Computed values

Task: estimate the G0W0 with spin-orbit coupling result for Cd4ZnSe5 (R3m).
Answer: theoretical energy band gap 1.7 eV

Q: What does DFT (r2SCAN) give for Mg2Pd2Ga (C2/c)?
A: The theoretical energy band gap is 0.0 eV.

Q: What does DFT (r2SCAN) give for BiTiNbO6 (P1)?
A: The theoretical energy band gap is 2.9 eV.

Task: estimate the DD-r2SCANH with spin-orbit coupling result for Lu2TeO6 (P42/mnm).
Answer: theoretical energy band gap 5.9 eV

Q: What does hybrid DFT (HSE06) give for NaNbS2 (P63/mmc)?
A: The theoretical energy band gap is 1.1 eV.

Q: What does DD-RSH-CAM with spin-orbit coupling give for CuInSeS (Cc)?
A: The theoretical energy band gap is 1.3 eV.
As measured, CuInSeS (alloy, I-42d) has a band gap of 1.2 eV.

Task: estimate the hybrid DFT (HSE06) result for CaSnF4 (P4/mmm).
Answer: theoretical energy band gap 4.5 eV

Task: estimate the DFT (r2SCAN) result for ordered Hf0.25Ti0.75C (R-3m).
Answer: theoretical energy band gap 0.0 eV

Task: estimate the hybrid DFT (HSE06) result for Cu2GaAlSe2S2 (C2).
Answer: theoretical energy band gap 2.2 eV

Task: estimate the DFT (r2SCAN) result for hexagonal BaTiO3 (P63/mmc).
Answer: theoretical energy band gap 2.2 eV
Experiment gives BaTiO3 (perovskite, P4mm) a band gap of 3.22 eV.

Task: estimate the HSE06+D3 result for ZnAlON (Pca21).
Answer: theoretical energy band gap 3.8 eV

Task: estimate the hybrid DFT (HSE06) result for CeV2O5 (Cmcm).
Answer: theoretical energy band gap 1.2 eV

Task: estimate the an optimally tuned hybrid with spin-orbit coupling result for Mg6Ge2Si (Immm).
Answer: theoretical energy band gap 0.5 eV

Task: estimate the hybrid DFT (HSE06) result for SO2F2 (P41212).
Answer: theoretical energy band gap 8.4 eV

Q: What does hybrid DFT (HSE06) give for ordered Mg0.2Zn0.8Te (P3m1)?
A: The theoretical energy band gap is 2.3 eV.

Task: estimate the HSE06+D3 result for LuBiTe3 (R3m).
Answer: theoretical energy band gap 1.1 eV

Task: estimate the G0W0 with spin-orbit coupling result for ordered ZnTe0.5S0.5 (Cm).
Answer: theoretical energy band gap 2.3 eV
In the lab, ZnTe0.5S0.5 (alloy) shows a band gap of 2.36 eV.

Task: estimate the hybrid DFT (HSE06) result for K2C2O4 (Pbam).
Answer: theoretical energy band gap 4.4 eV

Q: What does hybrid DFT (HSE06) give for Sr2NI (R-3m)?
A: The theoretical energy band gap is 2.8 eV.

Q: What does G0W0 with spin-orbit coupling give for PbBi2Nb2O9 (I4/mmm)?
A: The theoretical energy band gap is 2.5 eV.
In experiments on PbBi2Nb2O9 (Cmc21), the optical gap is 2.88 eV (at an unstated temperature, by diffuse reflectance, on a powder).

Task: estimate the HSE06 with spin-orbit coupling result for Rb2Sb4S7 (P-1).
Answer: theoretical energy band gap 2.7 eV

Q: What does HSE06+D3 give for TlBr2 (Pnna)?
A: The theoretical energy band gap is 2.8 eV.

Q: What does hybrid DFT (HSE06) give for BaMgO2 (P3121)?
A: The theoretical energy band gap is 4.7 eV.

Task: estimate the hybrid DFT (HSE06) result for Rb2AgTbCl6 (Fm-3m) (remark: 4f levels left out).
Answer: theoretical energy band gap 5.1 eV

Q: What does DD-r2SCANH with spin-orbit coupling give for Ca2CdP2 (Cmc21)?
A: The theoretical energy band gap is 2.2 eV.
In experiments on Ca2CdP2 (Cmc21), the optical gap is 1.98 eV (at an unstated temperature, by optical measurements).

Q: What does hybrid DFT (HSE06) give for calcite-type GaBO3?
A: The theoretical energy band gap is 6.3 eV.

Q: What does DFT (r2SCAN) give for Nb4GaGeC2 (P-6m2)?
A: The theoretical energy band gap is 0.0 eV.

Q: What does hybrid DFT (HSE06) give for Ba2Zn7F18 (P-1)?
A: The theoretical energy band gap is 6.7 eV.

Q: What does HSE06+D3 give for Bi6TeO12 (R-3)?
A: The theoretical energy band gap is 3.7 eV.

Task: estimate the hybrid DFT (HSE06) result for yavapaiite-type BaGe(PO4)2 (C2/m).
Answer: theoretical energy band gap 6.5 eV

Q: What does hybrid DFT (HSE06) give for SrSn(AsO4)2 (C2/m)?
A: The theoretical energy band gap is 4.6 eV.

Task: estimate the DFT (r2SCAN) result for Cu2GaAlO4 (P-3m1).
Answer: theoretical energy band gap 1.7 eV
When CuAl0.5Ga0.5O2 (alloy, R-3m) is measured, the band gap is 2.84 eV (optical absorption).